First-principles data

crystal, symmetry, system, theory, result, measured
yttrium aluminum silicide YAlSi, "Cmcm, no. 63", -, WC, mean density of states in a window of roughly ±0.2 eV centred on EF 0.287 states/eV per atom, -
intermetallic MgYPt2, "Fm-3m, no. 225", -, SCAN, mean density of states in a window of roughly ±0.2 eV centred on EF 0.463 states/eV per atom; avg. Fermi velocity vF 8.310 10⁵ m/s, -
AlAsBSb, "R3m, no. 160", external pressure of 4 GPa, HSEsol, mean density of states in a window of roughly ±0.2 eV centred on EF 0.229 states/eV per atom; avg. Fermi velocity vF 11.80 10⁵ m/s, -
strontium platinum tin silicide SrPtSn2Si, "I4mm, no. 107", -, MS1, mean density of states in a window of roughly ±0.2 eV centred on EF 0.267 states/eV per atom, -
lanthanum yttrium oxide La2YO3, "P-3m1, no. 164", -2.4% (0001) biaxial strain, rSCAN, mean density of states in a window of roughly ±0.2 eV centred on EF 0.450 states/eV per atom; E(ε) − E(0) 9.628 meV per atom; direction-averaged in-plane stress σip (positive for tension) -4.295 GPa, -
intermetallic SrPdAg4, "F-43m, no. 216", -, GGA-PBEsol, mean density of states in a window of roughly ±0.2 eV centred on EF 0.234 states/eV per atom; polycrystalline shear modulus in the Voigt-Reuss-Hill approximation 28.62 GPa; modulus of elasticity (Hill average) 77.40 GPa; elastic modulus C11 119.8 GPa; elastic modulus C12 71.24 GPa; elastic modulus C44 31.94 GPa, -
D019 Fe3Sn, P63/mmc, "+2.4% biaxial strain in the (0001) plane, other dimensions held", HSE06 hybrid DFT, mean density of states in a window of roughly ±0.2 eV centred on EF 0.309 states/eV per atom; spin polarization P close to the Fermi level -22.23 %; maximum spin magnetic moment on a single atom 3.121 Bohr magnetons; E(ε) − E(0) 10.51 meV per atom; direction-averaged in-plane stress σip (positive for tension) 4.474 GPa, "unstrained Fe3Sn (P63/mmc): ordered moment = 2.27 μB (single crystal, for Fe, 2 K, SQUID saturation magnetisation per Fe)"
intermetallic Ti2Ni3Al, "P4/mmm, no. 123", -, BLYP, mean density of states in a window of roughly ±0.2 eV centred on EF 1.046 states/eV per atom, -
intermetallic Y3Fe2Zn, "P4/mmm, no. 123", -, HSE06 hybrid DFT, mean density of states in a window of roughly ±0.2 eV centred on EF 0.495 states/eV per atom; spin polarization P close to the Fermi level -3.06 %; maximum spin magnetic moment on a single atom 3.408 Bohr magnetons, -
Hf6N2O, "P-31m, no. 162", -, GGA-PBEsol, mean density of states in a window of roughly ±0.2 eV centred on EF 0.655 states/eV per atom; polycrystalline shear modulus in the Voigt-Reuss-Hill approximation 113.7 GPa; modulus of elasticity (Hill average) 284.6 GPa; elastic modulus C11 365.6 GPa; elastic modulus C12 88.79 GPa; elastic modulus C13 111.0 GPa, -
LuPt2Al3, P6/mmm, -, r2SCAN meta-GGA, mean density of states in a window of roughly ±0.2 eV centred on EF 0.368 states/eV per atom; unscreened plasma energy averaged over polarisation directions 5.279 eV; ωp (basal plane) 4.979 eV; free-carrier plasma energy in the c direction 5.834 eV; orientation-averaged ρλ product 13.68 10⁻¹⁶ Ω m²; basal-plane ρλ 13.49 10⁻¹⁶ Ω m², -
MgNi2In, P4/mmm, -, WC, mean density of states in a window of roughly ±0.2 eV centred on EF 0.595 states/eV per atom; avg. Fermi velocity vF 4.938 10⁵ m/s, -